orthorhombic Cu3AsSeS3 (space group Amm2, No. 38) by MACE-MPA-0 (machine-learned potential) → arithmetic mean of the Voigt and Reuss shear moduli 20.97 GPa, Young's modulus (Voigt–Reuss–Hill average) 56.31 GPa, maximum zone-centre phonon frequency ω_max of the modelled cell 283.2 cm^-1, E − E(Cm ordering) 2.236 meV/atom, νH 0.343, longitudinal wave speed cL in a polycrystal 4.314 km/s
cubic Mn3Ga (space group Pm-3m, No. 221) by AM05+SOC → net magnetization 2.24 μB per atom [observed: Mn3Ga (D022, I4/mmm): saturation moment per atom 0.26 μB]
tetragonal MnCo2Ga3 (space group P4/mmm, No. 123) by PBEsol+SOC → density of states N(E) averaged over approximately EF ± 0.2 eV 0.449 states/eV per atom, maximum local spin moment 2.618 μ_B, largest absolute orbital contribution to an atom's magnetic moment 0.025 μ_B
orthorhombic TiTa2NiSi4 (space group Pmm2, No. 25), under 3 GPa by HSE12s → atomic volume 14.2 Å³/atom
Cu3AsS4 (space group P-43m), +1% uniaxial strain along [001] by hybrid DFT (HSE06) → density of states N(E) averaged over approximately EF ± 0.2 eV 0.104 states/eV per atom
orthorhombic Ti5In (space group Cmmm, No. 65), uniaxially strained by +0.75% along [010] by DFT (PBEsol) → density of states N(E) averaged over approximately EF ± 0.2 eV 1.341 states/eV per atom, strain-induced change in total energy 0.017 meV/atom, uniaxial stress (tension positive) 0.376 GPa
monoclinic ordered RbPt2Se0.5S2.5 (space group Cm, No. 8) by GW (G0W0 from HSE06) → calculated smallest valence-to-conduction band gap at the same k-point 2.512 eV
BaZrO3 (space group I4/mcm), +6.75% shear strain between [100] and [001] by DFT (r2SCAN) (remark: doubtful) → hole effective mass mh* harmonically averaged over directions 1.684 m_e
MgGe2 (space group P6/mmm) by WC → ΔEf 0.01 eV atom⁻¹
trigonal NbV5C3 (space group P31m, No. 157) by r2SCAN+D3(BJ)+SOC → density of states N(E) averaged over approximately EF ± 0.2 eV 0.417 states/eV per atom
cubic RhPdIn2 (space group Fm-3m, No. 225) by MACE-MPA-0 (machine-learned potential) → atomic volume 17.4 Å³/atom
monoclinic C10Br8N2 (space group P21/c, No. 14), under 2 GPa by r2SCAN+D3(BJ) → lowest ω_opt(Γ) (< 0 if imaginary) 24.00 cm^-1
tetragonal Co2PtPd (space group P4/mmm, No. 123), uniaxially strained by +1% along [001] by SevenNet-l3i5 (machine-learned potential) → atomic volume 13.6 Å³/atom
Mo2FeB2 (space group P4/mbm), +2.4% biaxial strain in the (110) plane by DFT (r2SCAN) → atomic volume 10.8 Å³/atom [observed: unstrained Mo2FeB2 (P4/mbm): volume 10.60 Å³/atom (diffraction)]
Cu7Ag (space group P-6m2), +0.75% biaxial strain in the (10-10) plane by MACE-MPA-0 (machine-learned potential) → strain-induced change in total energy 0.800 meV/atom, half-trace of the in-plane stress tensor (compression negative) 1.319 GPa
monoclinic V2GeO6 (space group C2/m, No. 12), spin-polarized, FM by DFT (r2SCAN) → density of states N(E) averaged over approximately EF ± 0.4 eV 0.354 states/eV per atom, spin polarization P close to the Fermi level 99.89 %, maximum local spin moment 1.038 μ_B
Hf3Si3N8 (space group R3), +3% biaxial strain in the (0001) plane by MS2 → calculated smallest valence-to-conduction band gap at the same k-point 2.968 eV
rhombohedral ordered AlP0.4As0.2Sb0.4 (space group R3m, No. 160), 21% unlike-species pairs, R3m ordering by PET-MAD-S 1.6 (machine-learned potential) → elastic tensor component C44 32.55 GPa, maximum zone-centre phonon frequency ω_max of the modelled cell 448.8 cm^-1, configurational energy relative to the ordered R3m structure containing 29% unlike pairs -1.055 meV/atom, νH 0.263, Vickers hardness (empirical model) 5.416 GPa, longitudinal wave speed cL in a polycrystal 5.637 km/s
Co2Mo2Si3Ge (space group P4mm) by DFT (r2SCAN) → ΔEf -0.05 eV atom⁻¹
tetragonal Cs2AgCuBr6 (space group I4/mmm, No. 139), biaxial ε∥ = +3%, (001) plane by M11-L → calculated band gap Eg 0.26 eV
trigonal Cd3Zn3Se5Te (space group P3m1, No. 156) by SevenNet-l3i5 (machine-learned potential) → ΔEf -0.61 eV atom⁻¹
Sr2AuO2I (space group R-3m) by HSE03 → calculated band gap Eg 3.41 eV
Ta4W2Mo3 (space group P-3m1) by EAM (force field) → lowest ω_opt(Γ) (< 0 if imaginary) 85.40 cm^-1
rhombohedral In7PBi4Sb2 (space group R3m, No. 160) by SevenNet-l3i5 (machine-learned potential) → bulk modulus K 39 GPa